Calculated properties

- monoclinic PtHgS₂ (space group #12): HSE06 hybrid DFT theoretical band gap 2.40 eV
- LiHgB3O6 (space group P-1): HSE06 hybrid DFT theoretical band gap 4.62 eV
- Li2AgIn (space group F-43m): r2SCAN meta-GGA theoretical band gap 0.00 eV
- monoclinic Cs₂SiOS₂ (space group #12): HSE06 hybrid DFT theoretical band gap 4.55 eV
- orthorhombic copper silver sulfide (space group #63): HSE06 hybrid DFT theoretical band gap 1.03 eV; vs observed: AgCuS (room-temperature orthorhombic (beta), Cmc21): band gap 0.9 eV (optical diffuse reflectance)
- Hg2BOF3 (space group Pnma): HSE06 hybrid DFT theoretical band gap 3.25 eV
- tetragonal Mg₂NaAs₂H (space group #99): DFT (PBE) theoretical band gap 1.22 eV
- anti-La2O3-type Mg₃Sb₂: evGW0 theoretical band gap 0.78 eV; vs observed: band gap 0.8 eV
- tetragonal BaGe₂Br₆ (space group #123): r²SCAN+rVV10 theoretical band gap 0.96 eV
- rhombohedral TlGeCl₃ (space group #161): HSE06 hybrid DFT theoretical band gap 4.10 eV
- scheelite thorium orthogermanate: HSE06 hybrid DFT theoretical band gap 6.12 eV
- hexagonal RbCl₃ (space group #194): HSE06 hybrid DFT theoretical band gap 3.01 eV
- orthorhombic Cd₃I₄Cl₂ (space group #59): HSE06 hybrid DFT theoretical band gap 3.21 eV
- rhombohedral CrNa₃O₃F₃ (space group #146): HSE06 hybrid DFT theoretical band gap 4.03 eV
- hexagonal Ag₃Mg₂Sr (space group #191): r2SCAN meta-GGA theoretical band gap 0.00 eV
- tetragonal PbRa₂F₆ (space group #139): r²SCAN+rVV10 theoretical band gap 4.37 eV